First-principles data

Compound, Symmetry, Case, Method, Remark, Result, measured
Fe₂MnNi₂Pd, "Cm, No. 8", +1.2% biaxial strain in the (001) plane, GGA-PBEsol, -, D(E) averaged from about 0.2 eV below to about 0.2 eV above EF 0.802 states/eV per atom; near-EF spin polarization -18.93 %; largest local magnetic moment (spin contribution) 3.303 μB; strain-induced change in total energy 2.706 meV per atom; mean biaxial stress (tension positive) 3.067 GPa, -
GaSb, I4mm, at 1.5 GPa, optB88-vdW, -, lowest q = 0 optical phonon frequency ν_opt (minus sign if imaginary) 118.0 cm-1, -
SnCSiO6, P2, -, PBE0@PBE, -, computed band gap 5.11 eV, -
Bi, P4/nmm, at 1.5 GPa, GGA-PBEsol, doubtful, average Fermi velocity 13.62 10⁵ m/s, -
zinc-blende HgSe, F-43m, +4.5% biaxial strain in the (001) plane, r2SCAN meta-GGA, -, volume per atom 30.1 Å³/atom, unstrained HgSe (F-43m): volume 28.07 Å³/atom (diffraction)
Na₃NbO₈, "I4̄2m, No. 121", -, GGA-PBE, doubtful, hole effective mass mh* harmonically averaged over directions 5.771 m0, -
TaB (tantalum monoboride), "Fm3̄m, No. 225", -, SevenNet-l3i5 (machine-learned potential), -, volume per atom 12.3 Å³/atom, TaB (Cmcm): volume 11.21 Å³/atom (diffraction)
RuPt2Ni, P4/mmm, "-3.6% uniaxial strain along [110], other dimensions held", GGA-PBEsol, without LO-TO splitting, top zone-centre optical mode 248 cm-1, -
Ga₂HoNi₃, "P6̄2m, No. 189", -, GGA-PBE, -, enthalpy of formation -0.56 eV/atom, -
Sc2BiAlO6, R3, -, RPBE, -, "computed direct gap Eg,dir 2.971 eV", -
KNaO₃Ti, "C2/c, No. 15", -1.5% uniaxial strain along [010], PET-OMAD-S (machine-learned potential), -, volume per atom 14.1 Å³/atom, -
AuCoCu₂Sn₄, "P3m1, No. 156", -, GGA-PBEsol, -, volume per atom 18.7 Å³/atom, -
CoFe₄Pt₃, "I4/mmm, No. 139", +1.2% biaxial strain in the (001) plane, GGA-PBE, -, net spin moment 1.76 Bohr magnetons per atom, -
TaNbN2, Cm, -, r2SCAN meta-GGA, -, a 13.26 angstrom; length of lattice vector b 3.162 angstrom; c 5.461 angstrom; crystallographic density Dx 9.608 g/cm3; mean nearest-neighbor separation 1.970 angstrom; angle β between the conventional lattice vectors a and c 114.3 degrees, -
LiNbO₃ (lithium metaniobate), "R3̄, No. 148", on the lattice of LiAsO3, GGA-PBEsol, doubtful, hole effective mass mh* harmonically averaged over directions 1.817 m0, -
ordered Zr₀.₅Hf₀.₅O₂, "P2₁/m, No. 11", at 6 GPa, GGA-PBEsol, -, computed band gap 4.19 eV, -
Ag₂GaTe₄V, "I4̄, No. 82", +2% uniaxial strain along [001], BLYP, -, largest local magnetic moment (spin contribution) 2.076 μB; strain-induced change in total energy 0.570 meV per atom; applied uniaxial stress (σ > 0 for tension) 0.428 GPa, -
InBSb2, R3m, -, DFT-LDA, -, polycrystalline shear wave velocity 1.963 km s⁻¹; elastic-constant Debye temperature TD 223.7 K, -
Cl₆PbZn, -, nanosheet, r2SCAN meta-GGA, -, "computed direct gap Eg,dir 2.140 eV", -
α-gallium mononitride, -, "+3% biaxial strain in the (11-20) plane, other dimensions held", Stillinger-Weber (force field), without LO-TO splitting, top zone-centre optical mode 823 cm-1, "unstrained GaN (P63mc): highest zone-centre phonon 692 cm⁻¹ (300 K, inelastic x-ray scattering)"
rock-salt LiBr, Fm-3m, -, GGA-PBEsol, -, Voigt–Reuss–Hill shear modulus 19.12 GPa; Hill-averaged Young's modulus 47.02 GPa; C11 53.10 GPa; C12 16.89 GPa; C44 19.83 GPa, "shear modulus 15.06 GPa (rock salt, 295 K, Hill average of single-crystal elastic constants, ultrasonic pulse), Young's modulus 37.67 GPa (NaCl structure, polycrystal, 298 K, Voigt-Reuss-Hill average of single-crystal constants, from single-crystal elastic constants), C11 39.4 GPa (single crystal, 298 K), C12 18.8 GPa (rock salt, single crystal), C44 19.1 GPa (single crystal, 298 K)"
Al₆Ru₃Ti, "Amm2, No. 38", +1% biaxial strain in the (010) plane, r2SCAN meta-GGA, -, D(E) averaged from about 0.2 eV below to about 0.2 eV above EF 0.349 states/eV per atom; strain-induced change in total energy 2.894 meV per atom; mean biaxial stress (tension positive) 3.176 GPa, -
Al₃N₈Ta₃, "Pm, No. 6", -, SevenNet-l3i5 (machine-learned potential), -, Voigt–Reuss–Hill shear modulus 41.53 GPa; Hill-averaged Young's modulus 110.3 GPa; Poisson's ratio νH in the Hill approximation 0.328; vL (polycrystal) 5.029 km s⁻¹; polycrystalline shear wave velocity 2.543 km s⁻¹; elastic-constant Debye temperature TD 355.7 K, -
CrN (chromium(III) nitride), "I4/mmm, No. 139", -1.2% biaxial strain in the (001) plane, DFT-LDA, -, net spin moment 0.00 Bohr magnetons per atom, -